DFT results

- BiSb (R3m), (11-20) surface, 6.7 Å film: HSEsol (remark: doubtful: the step to a band edge, which was taken from another method's bands, may not hold here) E_vac − E_VBM 4.79 eV
- wurtzite InAs (P63mc), (10-10) surface, 11.3 Å film: DFT-PBE calculated bandgap 0.53 eV; vs measured: InAs (wurtzite, P63mc): band gap 0.44 eV (nanostructure, 300 K, polarized photocurrent spectroscopy)
- In16Se5S7 (Pm): SevenNet-0 (machine-learned potential) (remark: doubtful: it relaxed to a cell whose proportions differ from the given one's by over 8%) VRH shear modulus G 9.64 GPa, aggregate Young's modulus Y (VRH) 25.34 GPa, maximum zone-centre vibrational frequency of the computational cell 242.8 cm⁻¹, E_mix (ref. In4Se3 and In4S3, both Pnnm) 1.706 meV/atom
- YSc5N6 (P-3m1), neutral interstitial H atom, 36-atom supercell, elemental reference states: DFT (LDA) formation energy E_f 0.30 eV
- KNi2Se2(100) (I4/mmm), thickness t = 7.8 Å: DFT-PBEsol specific surface energy 0.43 J m⁻²
- SnSi5C6 (P3m1), neutral Si vacancy (site 2 of 5), 36-atom supercell, elemental reference states: SevenNet-l3i5 (machine-learned potential) formation energy E_f 6.55 eV
- TiMo2(001) (Fmmm), thickness t = 6.6 Å: DFT-PBEsol specific surface energy 2.98 J m⁻²
- NbWSTe3 (P3m1), As-on-Te substitution (site 3 of 3), site fraction 1/12: PET-OMAD-S (machine-learned potential) (remark: doubtful: it includes the strain energy of another functional's geometry) substitution energy 0.49 eV
- BeGeAs2 (R3m): DFT-PBE density of states N(E) averaged over approximately EF ± 0.2 eV 0.057 states/eV per atom
- rocksalt magnesia(110), thickness t = 7.5 Å: DFT-HSE06 calculated bandgap 3.26 eV; vs measured: bulk MgO (Fm-3m): band gap 7.7 eV (direct, optical)
- WMoSe2Te2 (P3m1), Bi-on-W substitution, +2.25% (0001) epitaxial strain, dopant fraction 1/4: DFT-PBE calculated maximum gap around the Fermi energy 0.290 eV, calculated energy of the lowest unoccupied state relative to the highest occupied state 0.000 eV
- LuPd3 (Pm-3m), neutral Lu vacancy, 32-atom cell, Pd-rich: DFT-r2SCAN formation energy E_f 1.91 eV
- C11b Cr2Al (I4/mmm): DFT (LDA) (remark: doubtful: it includes the strain energy of another functional's geometry) ΔHf -0.11 eV/atom; vs measured: formation enthalpy -32.7 kJ/mol (C11)
- ZnSiN2 (P3m1), neutral N vacancy (next to 1 Si), 36-atom cell, from the pure elements: PBE+D3(BJ) (remark: doubtful: it includes the strain energy of another functional's geometry) formation energy E_f 2.20 eV
- Ca2Ti2MnO8 (C2/m), neutral interstitial H atom, 26-atom supercell: DFT-HSE06 (remark: doubtful) calculated maximum gap around the Fermi energy 1.669 eV
- Bi4Se4I3Br (Pm): rev-vdW-DF2 direction-averaged hole mass mh (harmonic mean) 0.852 m0
- MgZn3CdO5 (Cm): DFT-PBEsol mean Zn–neighbor distance (4 nearest neighbors) 1.981 Å, mean Cd–neighbor distance (4 nearest neighbors) 2.186 Å
- Sc2TiSiO7(010) (Cm), thickness t = 4.3 Å: DFT-r2SCAN calculated direct gap Eg,dir 3.755 eV
- TaW3Mo(010) (Fmm2), thickness t = 6.7 Å: DFT-r2SCAN mean distance to the closest neighbouring atom 2.708 Å, vertical distance between the film's topmost and bottommost nuclei 4.697 Å, shortest nearest-neighbor distance 2.681 Å
- Sr2HfTiO6(100) (I4/m), thickness t = 11.2 Å: LDA+U (remark: doubtful: it includes the strain energy of another functional's geometry) specific surface energy 1.43 J m⁻²
- Ni8Ag2Cu2SnSb3 (I4/mmm): PET-OMat-S (machine-learned potential) (remark: doubtful: the cell and its end members may not have kept one structure) E_mix (ref. Ni4AgCuSn2 and Ni4AgCuSb2, both P4/mmm) -1.497 meV/atom
- CaF2-type cobalt disilicide, Al-on-Co substitution, site fraction 1/8: WC (remark: doubtful: it includes the strain energy of another functional's geometry) substitution energy 2.61 eV
- rocksalt scandium monophosphide(110), thickness t = 3.7 Å: DFT (LDA) E_vac − E_VBM 4.92 eV
- PdPt(100) (P4/nmm), thickness t = 5.5 Å: DFT-PBE (remark: doubtful: it includes the strain energy of another functional's geometry) specific surface energy 1.77 J m⁻²